DFT results

DFT (LDA) predicts that Cs₂TlNiF₆ [Fm-3m, No. 225] (at a pressure of 15 GPa) has a calculated band gap of 0.00 eV. LDA (VWN) predicts that Ti₃TaNb₄Ru₈ [P4mm, No. 99] (at a pressure of 8 GPa) has a calculated band gap of 0.00 eV. PBE0 gives YCuTe2 [P3m1] (-1.2% biaxial strain in the (10-10) plane) a calculated band gap of 1.65 eV. When unstrained YCuTe2 (low-temperature trigonal, P-3m1) is measured, the band gap is 0.6 eV (ceramic). DFT-PBE predicts that CdZn₂O₃ [P6₃mc, No. 186] (remark: doubtful: the gap is so narrow that the bands may be crossed or inverted) has a calculated band gap of 0.13 eV. hybrid DFT (HSE06) gives Sr₂TiSnO₆ [P4/mmm, No. 123] a calculated band gap of 3.38 eV. TPSS predicts that Li₂SnN₂ [P-3m1, No. 164] (under uniaxial strain of +0.5% in the [0001] direction) has a calculated band gap of 1.91 eV. HSE06@PBE gives SnSi₅C₆ [R3, No. 146] (+0.8% isotropic strain within the (0001) plane) a calculated band gap of 3.36 eV. DFT-PBE predicts that Ge₄SSe₃ [P4/mmm, No. 123] has a calculated band gap of 0.00 eV. When GeS0.25Se0.75 (alloy, Pnma) is measured, the band gap is 1.27 eV (nanostructure, diffuse reflectance). HSE06@PBE gives WMoS₄ [P-3m1, No. 164] a calculated band gap of 1.40 eV. When WMoS4 (alloy, P63/mmc) is measured, the band gap is 1.4 eV (photoluminescence at ambient conditions). MS2 gives antiperovskite La₃InN (+2.4% isotropic strain within the (001) plane) a calculated band gap of 0.00 eV. DFT-PBEsol gives Pb₂SSe [Fd-3m, No. 227] a calculated band gap of 0.16 eV. When PbS0.5Se0.5 (alloy, Fm-3m) is measured, the band gap is 0.33 eV (300 K). DFT (LDA) predicts that K3Sb2Cl9 [P321] has a calculated band gap of 2.10 eV. DFT-PBE gives InAl₃AsSb₃ [R3m, No. 160] (constrained to the GaAl₃AsSb₃ lattice) a calculated band gap of 0.00 eV. DFT (r2SCAN) predicts that In3AlN4 [Pm] (-1.5% uniaxial strain along [010]) has a calculated band gap of 0.60 eV. GW (G0W0 from PBE) gives ScInN₂ [P4/mmm, No. 123] (uniaxial strain ∥ [001]: +1%, transverse dimensions constant) a calculated band gap of 1.30 eV. DFT (r2SCAN) predicts that Cd₂Zn₄S₃Te₃ [Cm, No. 8] has a calculated band gap of 1.01 eV.